Computed values

Crystal	Symmetry	System	Method	Remark	Result	expt.
Fe3Si	Pm-3n	-	GGA-PBE	-	magnetic moment per atom 1.61 μB/atom	Fe3Si (D0_3, Fm-3m): saturation moment per atom 1.27 μB (6.5 K, bulk, prepared at 800 C)
Zr4Al3C6	P63/mmc	+2% uniaxial strain along [11-20]	r²SCAN	-	mean ε_trans -0.400 %	-
cubic ordered Mg₀.₂₅Zn₀.₇₅O	P4̄3m, No. 215	uniaxially strained by +1.5% along [001]	GGA-PBE	-	elastic strain energy 0.500 meV atom⁻¹; uniaxial normal stress (compression negative) 0.938 GPa	-
orthorhombic GaVS₄	Cmmm, No. 65	at 10 GPa	GGA-PBEsol	-	relative volume variation -8.671 %	-
tetragonal Cu₂TlTe₂	I4/mmm, No. 139	at the lattice parameters of Cu₂TlSe₂	GGA-PBE	-	DOS near EF (about ±0.2 eV) 0.321 states/eV per atom	-
tetragonal Ba₂ZrTiO₆	P4mm, No. 99	(110) plane strained biaxially by -3%	rigid-ion Morse (force field)	doubtful	elastic strain energy 25.92 meV atom⁻¹; ⟨σ∥⟩ (tension positive) -10.71 GPa	-
rhombohedral LaLuSc₂O₆	R32, No. 155	-	DFT-LDA	-	theoretical bandgap energy 3.69 eV	-
TiCr3S6	R3	-	r²SCAN	-	DOS near EF (about ±0.2 eV) 0.482 states/eV per atom; spin polarization around the Fermi energy 84.53 %; largest on-site spin moment 2.873 Bohr magnetons	-
tetragonal ordered AlP₀.₅As₀.₅	P4̄m2, No. 115	+2.4% biaxial strain parallel to (001), zero out-of-plane strain	HSE06@PBE	-	theoretical lowest direct bandgap 2.115 eV	-
tetragonal K₂NaCl₃	I4/mmm, No. 139	(001) plane strained biaxially by -3%	HSE06@PBE	-	theoretical bandgap energy 6.30 eV	-
tetragonal Tl₃GeF₇	P4/mbm, No. 127	(001) plane strained biaxially by -1.6%	GGA-PBEsol	-	volume per atom 16.7 Å^3/atom	-
monoclinic ordered Ga₀.₂₅Al₀.₇₅N	Pm, No. 6	under uniaxial strain of -3% in the [100] direction, other dimensions fixed	PBE0@PBE	-	theoretical lowest direct bandgap 5.502 eV	Ga0.25Al0.75N (alloy, wurtzite, P63mc): band gap 5.25 eV (film, 300 K, deep-UV photoluminescence)
tetragonal SrBaTi₂O₆	P4/mmm, No. 123	-	GGA-PBE	-	lowest zone-centre optic mode frequency (negative when imaginary) -196.4 cm^-1	-
MoSSe	P63mc	-	optB88-vdW	-	theoretical lowest direct bandgap 1.476 eV	-
orthorhombic TiGeO₄	Pmmm, No. 47	-	WC	-	directionally averaged hole effective mass (harmonic mean) 1.625 m_0	-
monoclinic Ba₂Al₄AsP₃	P2₁, No. 4	uniaxially strained by -1% along [100]	GGA-PBE	-	volume per atom 25.1 Å^3/atom	-
trigonal Ga₂AlP₃	P3m1, No. 156	-	PET-MAD-S 1.6+D3(BJ) (machine-learned potential)	-	compression modulus 82 GPa	-
monoclinic CoPt₂Ni₃	Cm, No. 8	(100) plane strained biaxially by +0.8%	GGA-PBEsol	-	maximum distance from Pt to its first-shell neighbors 2.703 Å; strain perpendicular to the (100) plane -0.977 %	-
ZrGe2SiO8	P2/m	-	GGA-PBE	-	volume per atom 10.3 Å^3/atom	-
tin selenide	-	free-standing 2D crystal, at the lattice parameters of GeSe	GGA-PBEsol	-	mean NN distance 2.719 Å; out-of-plane distance between the outermost atoms 3.399 Å; mean Sn-site bond distance (CN = 5) 2.872 Å	-
tetragonal ordered Zr₀.₂Hf₀.₈N	I4/m, No. 87	-	MACE-MPA-0 (machine-learned potential)	-	volume per atom 11.8 Å^3/atom	-
orthorhombic HfTaNb₂N₄	Pmm2, No. 25	(001) plane strained biaxially by -0.5%	GGA-PBE	-	DOS near EF (about ±0.2 eV) 0.332 states/eV per atom	-
tetragonal Sn₂ZrTiO₆	P4mm, No. 99	-	SCAN	-	CBM effective mass 1.04 m_0	-
orthorhombic ordered Sn₀.₅Si₀.₅O₂	Cmmm, No. 65	(010) plane strained biaxially by +0.5%	PET-MAD-S 1.6 (machine-learned potential)	-	volume per atom 10.0 Å^3/atom	-